DFT results

crystal; symmetry; case; lab value; method; result
alpha-Ti; P6₃/mmc, hexagonal; uniaxially strained by +1.5% along [0001]; -; DFT-PBEsol; "DOS within ~0.2 eV of EF 1.080 states/eV per atom; mean magnitude of the group velocity on the Fermi surface 2.718 10⁵ m/s; elastic strain energy 1.700 meV/atom; stress along the uniaxial loading direction (positive for tension) 2.202 GPa"
HfMo₃N₄; C2/m, monoclinic; uniaxially strained by +1.2% along [100]; -; DFT-PBEsol; "DOS within ~0.2 eV of EF 0.391 states/eV per atom; elastic strain energy 2.879 meV/atom; stress along the uniaxial loading direction (positive for tension) 7.285 GPa"
KAuS; Cmcm, orthorhombic; uniaxially strained by -0.8% along [001]; unstrained KAuS (Cmcm): volume 26.89 Å³/atom (diffraction); DFT-PBEsol; volume per atom 26.8 Å^3/atom
Nb2Cr2CN; P4mm; -3% uniaxial strain along [100]; -; PET-OMAD-S (machine-learned potential); volume per atom 11.0 Å^3/atom